| crystal | symmetry | system | method | calculated Eg (direct) [eV] | experiment |
|---|---|---|---|---|---|
| trigonal MoSeTe | P-3m1 | +3% biaxial strain parallel to (0001) | HSE06@PBE | 1.541 | - |
| MoS2 | - | 2D form, under an in-plane biaxial strain of +3.6% | HSE06@PBE | 1.744 | - |
| epsilon-InSe | P-6m2 | - | HSE06@PBE | 0.890 | band gap 1.31 eV (4 K, near-band-edge photoluminescence peak) |
| SnO2 | Imma | - | revPBE+D3(BJ) | 1.738 | SnO2 (P42/mnm): band gap 3.5 eV (approximate) |
| hexagonal K3Sb | - | +1% biaxial strain parallel to (0001) | HSE06@PBE | 0.958 | K3Sb (hexagonal, Na3As type, P63/mmc): band gap 1.1 eV (n-type) |
| monoclinic Zr2BiLiO6 | C2/m | - | HSE06@PBE | 4.133 | - |
| InGaO3 | Cm | +3% uniaxial strain along [010] | PBEsol | 1.224 | unstrained InGaO3 (β-Ga2O3 type, C2/m): band gap 3.3 eV (approximate) |
| rhombohedral Li2SbNbO6 | R-3 | - | GW (G₀W₀@PBE) | 4.931 | - |